First-principles data

formula	symmetry	system	functional	remark	V/N [A^3/atom]	expt.
RbNCO	R3m	-	PET-MAD-S 1.6 (machine-learned potential)	-	23.0	-
C₄H₆I₂N₂Zn	Cmcm	P = 4 GPa	MACE-MPA-0+D3(BJ) (machine-learned potential)	-	13.8	C4H6I2N2Zn (Cmcm) at ambient pressure: volume 17.37 Å³/atom (220 K, diffraction)
Cu₂V₃Ta	P1	-	DFT-PBEsol	-	13.3	-
Ni₂Co₂GeSi	P4mm	-	DFT-PBEsol	-	11.3	-
Ba6FeCoC8	P-1	-	PET-OMat-S (machine-learned potential)	-	21.5	-
Ti₄ZrN₅	I4/mmm	-	DFT-r2SCAN	-	10.1	-
WY₂	I4/mmm	-	rMS-RPBEl	-	26.6	-
Al₄CuAg₂	R3m	under biaxial strain of -2% in the (0001) plane	MACE-MPA-0 (machine-learned potential)	-	15.5	-
WTi₅	P6/mmm	-	MACE-MPA-0 (machine-learned potential)	-	16.4	-
AgAcTeO₆	P312	-	rMS-RPBEl	-	15.4	-
Pb7Se3Te4	R-3m	-	PET-OMAD-S (machine-learned potential)	-	31.2	-
AcInOTe2	P4/nmm	-	DFT-PBEsol	-	27.3	-
Al₂Se₃	Pna2₁	uniaxial strain ∥ [100]: -1.6%	DFT-PBEsol	-	21.3	unstrained Al2Se3 (Cc): volume 24.63 Å³/atom (diffraction)
C₆H₁₁NO₅	P1	uniaxial strain ∥ [010]: +1.5%	rVV10	-	8.1	unstrained C6H11NO5 (P1): volume 8.15 Å³/atom (150 K, diffraction)
Bi₄Cu₂Mg₂Ba₃	P3̄m1	-	DFT-PBEsol	-	31.2	-
Mn5Ga2Ge	I-4m2	-	PET-OMat-S (machine-learned potential)	not the ground state	12.7	-
TaLu₂ScO₇	Cmcm	-	DFT-r2SCAN	-	12.4	-
Zn₂Mg₄Ba₃Sb₆	P31m	-	DFT-HSE06	-	31.3	-
Al₂PtCo₃Ir₂	Pmmm	-	MACE-MPA-0 (machine-learned potential)	-	13.1	-
GaCrB₂O₆	R3̄	uniaxial strain ∥ [0001]: +0.75%	PET-OMat-S (machine-learned potential)	-	9.0	-
TaSi₃C₄	R3m	-	DFT-PBEsol	-	11.3	-
TlIrS2	P63/mmc	-	DFT-r2SCAN	-	20.5	-
HgCu₂SiO₄	Pmn2₁	uniaxial strain ∥ [010]: -1.5%	BEEF-vdW	-	12.7	-
Pt₉MnSc₂	I4/mmm	-	DFT-r2SCAN	not the ground state	15.5	-
Fe₃W₂P	P6₃/mmc	-	PET-OMat-S (machine-learned potential)	-	12.0	-
L12 Co₃V	-	under biaxial strain of +3% in the (111) plane	DFT (LDA)	-	10.6	unstrained Co3V (P6/mmm): volume 11.21 Å³/atom (diffraction)
Bi₄TiZr₃	P3m1	-	DFT-HSE06	-	25.5	-
Ni₈Cr	I4/mmm	-	DFT-PBEsol	-	10.4	-
Eu₂H₃I	P3̄m1	-	SevenNet-l3i5 (machine-learned potential)	-	18.8	-
Bi₂Cu₄AgNi₅	Cm	-	DFT-r2SCAN	-	13.7	-
Ge₅SnS₅Te	P3m1	-	BEEF-vdW	-	26.2	-
PdAgSn	P4/nmm	-	SOGGA	-	18.0	-